SG4 gives tetragonal NaAlI₄ (sodium tetraiodoaluminate) [I4̄] (remark: doubtful: it relaxed to a cell whose proportions differ from the given one's by over 8%) a ΔE_f of -1.0 eV/atom. PET-OMat-S (machine-learned potential) predicts that orthorhombic In₂Al₂P₃As [Amm2] has a ΔE_f of -0.4 eV/atom. SevenNet-l3i5 (machine-learned potential) gives tetragonal Ni₄Ga₃Ge [P4/mmm] (remark: doubtful: it relaxed to a cell whose proportions differ from the given one's by over 8%) a ΔE_f of -0.3 eV/atom. PBEsol predicts that Be2HgSSe2 [Cmc21] has a ΔE_f of -0.6 eV/atom. BEEF-vdW predicts that rhombohedral Cd₅SSeTe₃ [R3m] has a ΔE_f of -0.5 eV/atom. rVV10 gives rhombohedral Sr₂AgP [R3̄m] a ΔE_f of -0.7 eV/atom. LAK predicts that NiPd3Zn4As4 [P-43m] (remark: doubtful: it includes the strain energy of another functional's geometry) has a ΔE_f of -0.2 eV/atom. PBEsol+D3(BJ) gives rhombohedral CaBaSe₂ [R3̄m] a ΔE_f of -2.1 eV/atom. HSE06 gives LaY4Cd [P4/mmm] a ΔE_f of -0.1 eV/atom. r2SCAN predicts that orthorhombic MgInAlO₄ [Imma] has a ΔE_f of -2.6 eV/atom. HSE06 predicts that WNi4 [I4/m] has a ΔE_f of 0.1 eV/atom. Experiment gives CuInS2 (I-42d) a formation enthalpy of -221.7 kJ/mol. PBEsol predicts that chalcopyrite CuInS2 [I-42d] has a ΔE_f of -0.5 eV/atom.